Task: estimate the DD-r2SCANH with spin-orbit coupling result for AgYS₂ (I4₁md).
Answer: calculated E_gap 2.2 eV

Task: estimate the HSE06 hybrid DFT result for BaLiKH₄ (I4mm).
Answer: calculated E_gap 3.9 eV

Experiment gives TiOCl (Pmmn) a band gap of 1.8 eV (bulk).
Task: estimate the r2SCAN meta-GGA result for TiOCl (Pmmn).
Answer: calculated E_gap 0.5 eV

Experimentally, Cu2GeS3 (Cc) has a band gap of 1.65 eV (powder, 295 K, quantum-efficiency edge).
Task: estimate the r2SCAN+rVV10 result for monoclinic Cu₂GeS₃.
Answer: calculated E_gap 0.5 eV

Task: estimate the HSE06 hybrid DFT result for MgAgNaTe₂ (P3m1).
Answer: calculated E_gap 1.7 eV

When KCaF3 (Pnma) is measured, the band gap is 10.86 eV.
Q: What does DD-r2SCANH give for KCaF3 (Pnma)?
A: The calculated E_gap is 12.8 eV.

Task: estimate the HSE06 hybrid DFT result for Sr3ThN3H (Pm-3m).
Answer: calculated E_gap 1.8 eV

Task: estimate the r2SCAN meta-GGA result for ScAuTe (R3̄m).
Answer: calculated E_gap 0.0 eV

Task: estimate the HSE06 hybrid DFT result for AcOF (R3̄m).
Answer: calculated E_gap 5.3 eV

Task: estimate the r2SCAN meta-GGA result for LaMgHg (P-62m).
Answer: calculated E_gap 0.0 eV

In the lab, ThNCl (P4/nmm) shows a band gap of 3.79 eV (UV-vis diffuse reflectance).
Task: estimate the r2SCAN+D4 result for ThNCl (P4/nmm).
Answer: calculated E_gap 2.8 eV

Q: What does r2SCAN meta-GGA give for Th3Ru (I-42m)?
A: The calculated E_gap is 0.0 eV.

Q: What does HSE06 hybrid DFT give for HgPSeS₂ (P1̄)?
A: The calculated E_gap is 2.1 eV.

Task: estimate the r2SCAN+rVV10 result for SnBaP₂S₆ (P2₁).
Answer: calculated E_gap 2.8 eV

Task: estimate the DD-RSH-CAM with spin-orbit coupling result for Ba2B3S6Br (P-1).
Answer: calculated E_gap 4.9 eV

Q: What does HSE06 hybrid DFT give for ScAgS₂ (R3̄m)?
A: The calculated E_gap is 2.5 eV.

Task: estimate the r2SCAN meta-GGA result for ThSbS (Immm).
Answer: calculated E_gap 0.0 eV

Task: estimate the HSE06 hybrid DFT result for GaCsCl₄ (Pnma).
Answer: calculated E_gap 6.1 eV

Q: What does r2SCAN meta-GGA give for Au₂O in the cuprite structure?
A: The calculated E_gap is 0.3 eV.

Q: What does HSE06 hybrid DFT give for Ho2CrO6 (C2/c) (remark: 4f levels left out)?
A: The calculated E_gap is 2.1 eV.

As measured, ZnSiAs2 (I-42d) has a band gap of 1.74 eV.
Q: What does HSE06 hybrid DFT give for chalcopyrite ZnSiAs₂ (I4̄2d)?
A: The calculated E_gap is 1.8 eV.

Q: What does HSE06 hybrid DFT give for HfSeS (P3m1)?
A: The calculated E_gap is 1.3 eV.

Q: What does HSE06 hybrid DFT give for Rb₃BrF₂ (P3̄m1)?
A: The calculated E_gap is 5.2 eV.

Q: What does r2SCAN meta-GGA give for RbSbClF3 (I-42m)?
A: The calculated E_gap is 4.1 eV.